First-principles data

- IrEuGe<sub>3</sub> [I4mm]: DFT (PBE) compression modulus 93 GPa [expt.: bulk modulus 101.4 GPa (powder, synchrotron XRD in neon)]
- AlB2-type TiB<sub>2</sub> [P6/mmm]: rVV10 compression modulus 252 GPa [expt.: bulk modulus 260 GPa (powder, high-pressure X-ray diffraction)]
- Ga<sub>5</sub>Gd<sub>3</sub>O<sub>12</sub> [Ia-3d]: DFT (PBEsol) compression modulus 167 GPa [expt.: bulk modulus 172 GPa (garnet, single crystal, 298 K, from single-crystal stiffnesses)]
- Ta [Im-3m]: PET-MAD, Reuss's bound at 300 K, on a structure that the potential relaxed and DFT didn't compression modulus 136 GPa [expt.: bulk modulus 200 GPa]
- Bi<sub>2</sub>PbS<sub>4</sub> [Pnma]: r2SCAN, Reuss's bound, as under hydrostatic pressure compression modulus 30 GPa [expt.: bulk modulus 43.9 GPa (galenobismutite, single crystal, single-crystal X-ray diffraction)]
- Cr2AlC MAX phase [P63/mmc]: SCAN compression modulus 171 GPa [expt.: bulk modulus 166 GPa (anvil cell compression)]
- RbTi<sub>2</sub>P<sub>3</sub>O<sub>12</sub> [R-3c]: revTPSS compression modulus 118 GPa [expt.: bulk modulus 104 GPa (R-3c, single crystal, high-pressure single-crystal XRD)]
- NaCl-type SmS, 4f in valence: PBE0 compression modulus 50 GPa [expt.: bulk modulus 47.5 GPa (black (semiconducting), approximate)]
- dolomite CaMgC<sub>2</sub>O<sub>6</sub> [R-3]: HSE06+D3, Reuss's bound, as under hydrostatic pressure compression modulus 96 GPa [expt.: bulk modulus 94.1 GPa (dolomite, single crystal, high-pressure single-crystal X-ray diffraction)]
- ZrSiO<sub>4</sub> [I4<sub>1</sub>/amd]: PBEsol, Reuss's bound at 300 K, on the crystal relaxed again in that compression modulus 211 GPa [expt.: bulk modulus 227 GPa (zircon, single crystal, 298 K, assumed K' of 6.5; data considered anomalous, high-pressure X-ray diffraction)]
- cubic perovskite KMnF3 [Pm-3m]: DFT (PBE) compression modulus 59 GPa [expt.: bulk modulus 64.89 GPa (cubic perovskite, 298 K, adiabatic, from single-crystal elastic constants, ultrasonic pulse)]
- rock-salt BaSe: RPBE compression modulus 32 GPa [expt.: bulk modulus 41.5 GPa]
- monoclinic WZnO<sub>4</sub>: BEEF-vdW, Reuss's bound, as under hydrostatic pressure compression modulus 107 GPa [expt.: bulk modulus 145 GPa (wolframite, powder, high-pressure x-ray diffraction)]
- cadmoselite (CdSe): r2SCAN+D4 compression modulus 53 GPa [expt.: bulk modulus 55 GPa]
- 312 MAX phase Ti<sub>3</sub>GeC<sub>2</sub>: r2SCAN, Reuss's bound at 300 K compression modulus 180 GPa [expt.: bulk modulus 179 GPa (anvil cell compression)]
- alpha-B<sub>6</sub>O: r2SCANh compression modulus 241 GPa [expt.: bulk modulus 228 GPa]
- CeRhAs [Pnma]: vdW-DF3-opt2, Reuss's bound, as under hydrostatic pressure compression modulus 90 GPa [expt.: bulk modulus 70 GPa (250 K, synchrotron powder XRD in a diamond anvil cell to 2.5 GPa)]
- D03 GaFe<sub>3</sub>: DFT (PBEsol) compression modulus 206 GPa
- Ni<sub>3</sub>Si [Pm-3m]: B3LYP compression modulus 203 GPa
- bismuthinite (Bi2S3) [Pnma]: r2SCAN+rVV10, Reuss's bound at 300 K compression modulus 30 GPa [expt.: bulk modulus 36.6 GPa]
- C15 NbCr2 [Fd-3m]: DFT (r2SCAN) compression modulus 243 GPa [expt.: bulk modulus 229.4 GPa (experiment quoted from Chu et al. 1995)]
- alpha-Cr<sub>2</sub>O<sub>3</sub>: vdW-DF3-opt2 compression modulus 216 GPa [expt.: bulk modulus 238 GPa (corundum type, Birch-Murnaghan fit, K' fixed at 4)]
- sillenite Bi<sub>12</sub>SiO<sub>20</sub>: DFT (LDA) compression modulus 72 GPa [expt.: bulk modulus 63 GPa (powder, synchrotron X-ray diffraction under pressure)]
- SrIn2As2 [P63/mmc]: SCAN compression modulus 51 GPa
- MgBaF<sub>4</sub> [Cmc2<sub>1</sub>]: B3LYP, Reuss's bound, as under hydrostatic pressure compression modulus 57 GPa [expt.: bulk modulus 60.65 GPa (orthorhombic, 293 K, adiabatic, Hill average of measured single-crystal constants, ultrasonic pulse)]
- gupeiite (Fe<sub>3</sub>Si): DFT (PBEsol) compression modulus 218 GPa
- hcp Sc [P6<sub>3</sub>/mmc]: AM05 compression modulus 56 GPa [expt.: bulk modulus 56.6 GPa (CRC Handbook value)]
- LaB<sub>6</sub> [Pm-3m]: HSEsol compression modulus 187 GPa [expt.: bulk modulus 173 GPa (CaB6 type)]
- Ce7Ni3 [P63mc]: revPBE+D3 (remark: it relaxed far from the starting structure) compression modulus 58 GPa [expt.: bulk modulus 24.6 GPa (298 K, isothermal)]
- Rh: rVV10 compression modulus 243 GPa [expt.: bulk modulus 270.4 GPa (298 K, isothermal)]
- Co<sub>3</sub>O<sub>4</sub> [Fd-3m]: RPBE compression modulus 187 GPa [expt.: bulk modulus 190 GPa]
- Bi4Ge3O12 [I-43d]: DFT (PBEsol) compression modulus 56 GPa